Computed values

Formula & Space group & System & measured & Theory & Remark & Result \\
\hline
CsCl-type RuSi & Pm-3m & +2% biaxial strain in the (001) plane & - & PBE+SOC & doubtful & DOS near E$_{F}$ (about ±0.2 eV) 0.141 states/eV per atom \\
PrCrC2 & P41 & - & - & GGA-PBE & - & a-axis length 3.909 Å; unit cell dimension c 14.90 Å \\
tetragonal KLaHf$_{2}$Se$_{6}$ & P4/mmm & - & - & GGA-PBEsol & doubtful: the gap is so narrow that the bands may be crossed or inverted & calculated E$_{g}$ (direct) 0.452 eV \\
PbI2 & - & sheet & - & GGA-PBE & - & a-axis length 4.665 Å; average nearest-neighbor distance ⟨d$_{NN}$⟩ 3.275 Å; separation of the outermost nuclei along the surface normal 3.724 Å \\
orthorhombic NbTi$_{3}$Si$_{4}$ & Pmmm & - & - & r²SCAN & - & a-axis length 3.580 Å; unit-cell parameter b 3.795 Å; unit cell dimension c 8.688 Å; density ρ 4.907 g/cm3; average nearest-neighbor distance ⟨d$_{NN}$⟩ 2.609 Å \\
NiAs-type PtSn & P6$_{3}$/mmc & +1% [11$\bar{2}$0] uniaxial strain & unstrained PtSn (P63/mmc): volume = 19.91 Å³/atom (diffraction) & PET-OMat-S (machine-learned potential) & - & mean atomic volume 20.9 Å3/atom \\
Ta2O5 & Pmmn & +0.75% uniaxial strain along [001] & unstrained Ta2O5 (Pmmm): volume = 12.73 Å³/atom (diffraction) & GGA-PBEsol & - & mean atomic volume 13.9 Å3/atom \\
Ti2Se3S & - & sheet, +1.5% biaxial strain in its plane & - & PBE+rVV10L & - & CBM depth below vacuum 5.71 eV \\
Nb6GaSn & Pm-3 & - & - & GGA-PBE & - & mean atomic volume 18.1 Å3/atom \\
rhombohedral PbSrF$_{4}$ & R$\bar{3}$m & - & - & GGA-PBEsol & doubtful & unit cell dimension c 20.17 Å; mean bond length between the Pb site and its 8 nearest neighbours 2.541 Å \\
monoclinic SnGe$_{3}$O$_{8}$ & P2 & - & - & GGA-PBEsol & - & calculated band gap E$_{g}$ 1.62 eV \\
monoclinic TaNbP$_{2}$O$_{10}$ & Pm & - & - & TPSS & - & reciprocal of the direction-averaged inverse hole effective mass 2.716 m0 \\
trigonal Hg$_{3}$Cd$_{3}$SeTe$_{5}$ & P3m1 & - & - & PET-OMat-S (machine-learned potential) & - & ΔE$_{f}$ -0.32 eV/atom \\
hexagonal Nd$_{3}$FeCrSe$_{7}$ & P6$_{3}$ & - & - & GGA-PBE & - & ΔE$_{f}$ -1.55 eV/atom \\
CaF2-type CoSi$_{2}$ & - & - & volume = 12.87 Å³/atom (diffraction) & GFN1-xTB (tight binding) & - & mean atomic volume 13.7 Å3/atom \\
tetragonal LiInO$_{2}$ & - & biaxially strained by +2.4% in the (100) plane & - & GGA-PBEsol & - & strain energy per atom 4.696 meV per atom; mean biaxial stress (tension positive) 3.148 GPa \\
trigonal SiH & P$\bar{3}$m1 & biaxially strained by -2% in the (0001) plane & - & LDA & - & softest optical mode frequency at q = 0 (negative if unstable) 395.0 cm^-1 \\
Cu2InScO4 & C2/m & on the lattice of Cu2InAlO4 & - & GGA-PBEsol & - & average nearest-neighbor distance ⟨d$_{NN}$⟩ 1.852 Å; mean bond length between the Sc site and its 6 nearest neighbours 2.049 Å \\
rhombohedral ScLaBiFeO$_{6}$ & R3 & biaxially strained by +1.6% in the (0001) plane & - & GGA-PBEsol & - & largest local spin magnetic moment μ$_{spin}$ 3.931 Bohr magnetons; strain energy per atom 5.756 meV per atom; mean biaxial stress (tension positive) 4.654 GPa \\
O3-type NaCrO$_{2}$ & - & under 5 GPa & - & SCAN & - & net spin moment 0.75 μ_B/atom \\
wurtzite SiGe & P63mc & +3.6% biaxial strain in the (0001) plane & Si0.5Ge0.5 (diamond-type random alloy, Fd-3m): highest zone-centre phonon = 490 cm⁻¹ (film, 300 K, Raman scattering) & MACE-MPA-0 (machine-learned potential) & without LO-TO splitting & highest-frequency Γ mode without LO–TO splitting 291 cm^-1 \\
sperrylite (PtAs$_{2}$) & - & - & formation enthalpy = -175.7 kJ/mol (powder, 298 K, torsion effusion decomposition pressures) & r²SCAN & - & ΔE$_{f}$ -0.60 eV/atom \\
MoReTe4 & Cm & - & - & r²SCAN+D3(BJ) & - & ΔE$_{f}$ -0.08 eV/atom \\
cubic WNbMo$_{2}$ & Fm$\bar{3}$m & - & - & GGA-PBE & - & mean atomic volume 16.3 Å3/atom \\